Calculated properties

crystal; space group; case; measured; functional; remark; result
IrPtSi; F-43m; -; -; vdW-DF3-opt2; -; mean atomic volume 15.1 Å³/atom
Sc3Rh2; No. 164; -; -; PET-OMat-S (machine-learned potential); -; bulk modulus 102 GPa
silicon diselenide; No. 122; -; -; DD-RSH-CAM; -; calculated min. direct gap 3.823 eV
Ga4BAs5; No. 119; cell parameters taken from Ga4BP5; -; GGA-PBEsol; -; lowest optical phonon frequency at Γ (imaginary shown as negative) 38.46 1/cm
ScPt; No. 221; cell parameters taken from ScNi; -; GGA-PBEsol; -; "near-Fermi-level density of states (DOS, window half-width ≈ 0.2 eV) 0.605 states/eV per atom; mean Fermi velocity ⟨vF⟩ 7.301 10⁵ m/s"
MgLaNi2Bi2; No. 164; -; -; SCAN; -; near-Fermi-level density of states (DOS, window half-width ≈ 0.2 eV) 0.565 states/eV per atom
HgIn4Sb4S; R3m; +1% uniaxial strain along [1-100]; -; GGA-PBEsol; -; "energy relative to the unstrained structure 0.445 meV/atom; uniaxial normal stress (compression negative) 0.469 GPa"
PtAu3; No. 12; (001) biaxial strain, ε = -1.2%; -; HISS+SOC; -; mean atomic volume 16.6 Å³/atom
V2Co3; I4/mmm; -; -; PET-OMat-S (machine-learned potential); -; bulk modulus 192 GPa
CdZnSSe; No. 187; -; -; rev-vdW-DF2; without LO-TO splitting; highest phonon wavenumber at q = 0 (without LO–TO splitting) 246 1/cm
ZnGaAlS4; I-4; -; -; r²SCAN+D3(BJ); -; mean atomic volume 20.5 Å³/atom
Cs4ZnP2; No. 166; (0001) biaxial strain, ε = +0.8%; -; r²SCAN; -; relative change in the (0001) interplanar spacing -0.316 %
B2NP; No. 160; -; -; SOGGA; -; mean atomic volume 8.6 Å³/atom
V3Al; Pm-3n; +0.75% uniaxial strain along [110]; -; GGA-PBEsol; -; "near-Fermi-level density of states (DOS, window half-width ≈ 0.2 eV) 1.602 states/eV per atom; largest single-site spin moment (m_max) 0.000 μ_B; energy relative to the unstrained structure -4.391 meV/atom; uniaxial normal stress (compression negative) -0.477 GPa"
Ba3La4O9; No. 155; -; -; r²SCAN0; -; calculated band gap Eg 5.31 eV
B2 LiPd; -; -; -; MS-B86bl; -; "near-Fermi-level density of states (DOS, window half-width ≈ 0.2 eV) 0.378 states/eV per atom; mean Fermi velocity ⟨vF⟩ 7.444 10⁵ m/s"
niobium indium carbide; No. 160; -; -; r²SCAN; -; mean atomic volume 15.8 Å³/atom
AgHg2AlTe4; No. 121; 3 GPa; -; PET-OMat-S (machine-learned potential); -; mean atomic volume 31.8 Å³/atom
zinc-blende SiGe; No. 216; uniaxially strained by +3.6% along [001], zero transverse strain; Si0.5Ge0.5 (diamond-type random alloy, Fd-3m): highest zone-centre phonon 490 cm⁻¹ (film, 300 K, Raman scattering); Tersoff (force field); without LO-TO splitting; highest phonon wavenumber at q = 0 (without LO–TO splitting) 431 1/cm
Ba2H3I; P-3m1; -; -; LDA; -; static dielectric constant ε0 10.6
magnesium indium sulfide; No. 111; cell parameters taken from MgIn2Se4; -; RS-DDH+SOC; -; calculated band gap Eg 2.84 eV
IrCu3; No. 25; -; -; rMS-RPBEl; doubtful; mean Fermi velocity ⟨vF⟩ 3.782 10⁵ m/s
CdHgZn3S5; No. 160; -; -; HSE; -; effective mass of electrons 0.17 m₀
CaOs2Al3; No. 123; -; -; HSE; -; bulk modulus 120 GPa
Ga2B4N3P3; No. 21; -; -; r²SCAN; -; effective mass of electrons 0.25 m₀
TlGaSSe; No. 186; (0001) biaxial strain, ε∥ = +3.6%, ε⊥ = 0; -; rVV10; without LO-TO splitting; highest phonon wavenumber at q = 0 (without LO–TO splitting) 233 1/cm
Mg2NiO3; No. 71; uniaxially strained by -1.5% along [100], zero transverse strain; -; OFR2; -; "largest single-site spin moment (m_max) 1.507 μ_B; energy relative to the unstrained structure 2.476 meV/atom; uniaxial normal stress (compression negative) -5.501 GPa"
Mg7S5SeTe; No. 160; -; -; B3LYP+SOC; -; calculated band gap Eg 0.94 eV
La2IrTe; No. 166; -; -; BEEF-vdW; -; E_form -1.18 eV/atom
W4Si3C; No. 42; -; -; GGA-PBEsol; -; bulk modulus 247 GPa
V2B3; No. 63; (001) biaxial strain, ε∥ = +2%, ε⊥ = 0; -; MACE-MPA-0 (machine-learned potential); -; lowest optical phonon frequency at Γ (imaginary shown as negative) 151.5 1/cm
Hf2GaN; No. 160; -; -; OFR2; -; "near-Fermi-level density of states (DOS, window half-width ≈ 0.2 eV) 0.330 states/eV per atom; mean Fermi velocity ⟨vF⟩ 5.364 10⁵ m/s"